PBE+D3 predicts that cotunnite-type PbBr2 (Pnma) has a unit-cell parameter a of 7.998 Å, a cell length b of 4.739 Å and a c lattice constant of 9.631 Å. Experimentally, PbBr2 (Pnma) has a = 8.059, b = 4.732, c = 9.54 Å (diffraction, on the paper's own axes). r2SCAN0 predicts that Cu₂Cs₃I₅ (Pnma) has a calculated Eg (direct) of 4.78 eV. Experiment gives it an optical gap of 4.25 eV (as the lowest-energy peak, at 10 K, by photoluminescence excitation spectroscopy, on a single crystal). optB86b-vdW predicts that Heusler SnHfRu₂ has a ΔHf of -0.62 eV atom⁻¹. RPBE predicts that InSb2Se4Br (C2/m) (remark: it relaxed far from the starting structure) has a unit-cell parameter a of 25.998 Å, a cell length b of 4.101 Å, a c lattice constant of 17.911 Å and an angle between the a and c axes of 135.34 °. When it is measured, a = 20.772, b = 4.002, c = 11.939 Å (293 K, X-ray diffraction, on the paper's own axes). r2SCAN predicts that half-Heusler BiPdGd has a shear modulus (isotropic average) of 40.5 GPa, a Young's modulus of a randomly oriented polycrystal of 105 GPa, a polycrystalline Poisson's ratio ν of 0.293, a single-crystal elastic constant C44 of 40.8 GPa and a single-crystal elastic constant C66 of 40.8 GPa. In experiments on it, the Young's modulus is 102 GPa (half-Heusler, polycrystal, PEM). LAK predicts that TiBr2 (P-3m1) has a ΔHf of -1.37 eV atom⁻¹. Measurements on TiBr2 (P-3m1) find a formation enthalpy of -398 kJ/mol (CdI2 type). PBEsol predicts that phenakite-type BeLi₂F₄ has a ΔHf of -3.10 eV atom⁻¹. Measurements on it find a formation enthalpy of -2273.6 kJ/mol (phenacite type, 298.15 K, derived from calorimetric enthalpies of mixing). HSEsol gives BaMnF4 (Cmc21) a calculated Eg (direct) of 5.09 eV. optB88-vdW predicts that rhombohedral B₄C has a single-crystal elastic constant C33 of 523 GPa, a single-crystal elastic constant C44 of 147 GPa and a single-crystal elastic constant C66 of 195 GPa. vdW-DF2 gives CoS₂ (Pa3̄) a ΔHf of -0.35 eV atom⁻¹. In experiments on it, the formation enthalpy is -150.9 kJ/mol (cattierite, 298 K). r2SCAN+rVV10 predicts that Ni2P (P-62m) has a unit-cell parameter a of 5.796 Å and a c lattice constant of 3.340 Å. Experiment gives it a = 5.865, c = 3.387 Å (Guinier X-ray powder diffraction). PBEsol predicts that GdScS3 (Pnma) has a unit-cell parameter a of 7.010 Å and a cell length b of 9.382 Å. Experiment gives it a = 7.036, b = 9.457, c = 6.383 Å (diffraction, on the paper's own axes). r2SCAN with independent particles and HSE06's gap, where absorption reaches 1 per μm gives Ag2CrO4 (Pnma) (on the r2SCAN structure) (remark: by direct transitions alone, 0.07 eV above the indirect gap) a calculated optical energy gap of 2.55 eV. Measurements on it find a band gap of 1.69 eV (orthorhombic, powder, 300 K, UV-vis diffuse reflectance). vdW-DF-cx gives Pb₃B₃O₁₀N (Pnma) an atomic volume of 13.5 Å3/atom. Experiment gives Pb3B3O10N (Pnma) a volume of 13.46 Å³/atom (293 K, diffraction). BLYP predicts that Al₂Ce (Fd3̄m) has an atomic volume of 22.2 Å3/atom. Experimentally, it has a volume of 21.74 Å³/atom (diffraction). optB88-vdW predicts that Ti₂SrBaO₆ (Fm3̄m) has a calculated energy band gap of 1.83 eV. Experiment gives Ba0.5Sr0.5TiO3 (alloy, Pm-3m) an optical gap of 3.05 eV (film, spin-coated at 5500 rpm on Si(100), annealed 850 C, reflectance Tauc plot). HSE06 gives pyrophanite (TiMnO₃) (R3̄) (geometry: r2SCAN+U) a calculated energy band gap of 3.58 eV. PBE+D3 predicts that Heusler AlZrPd₂ has an atomic volume of 16.3 Å3/atom. MS2 predicts that Ba3Ta2Se9 (P21/c) has a ΔHf of -1.36 eV atom⁻¹. r2SCANh gives Dy2O3 (Ia-3) (on the r2SCAN structure) (remark: 4f levels left out) a calculated Eg (direct) of 5.32 eV. As measured, Dy2O3 (Ia-3) has a band gap of 4.8 eV. B3LYP gives chalcopyrite CdGeP₂ (remark: of the electrons alone, at long wavelengths) a refractive index of 3.22 and an optical anisotropy Δn of 0.0302. In experiments on CdGeP2 (I-42d), the refractive index is 3.15 (chalcopyrite, at 10600 nm) and the size of the birefringence is 0.0135 (at 2100 nm, optically positive, prism). r2SCAN predicts that hexagonal perovskite Nb₄Ba₅O₁₅ has a static relative permittivity of 73.3. In experiments on Nb4Ba5O15 (P-3m1), the static permittivity is 38.4 (polycrystal, microwave TE011 resonance). rVV10 predicts that rutile NiF2 (P42/mnm) has a spin moment per Ni atom of 1.61 Bohr magnetons. Experiment gives it an ordered moment of 2 μB (rutile, for Ni). revPBE+D3 predicts that LaIn3 (Pm-3m) has an atomic volume of 26.1 Å3/atom.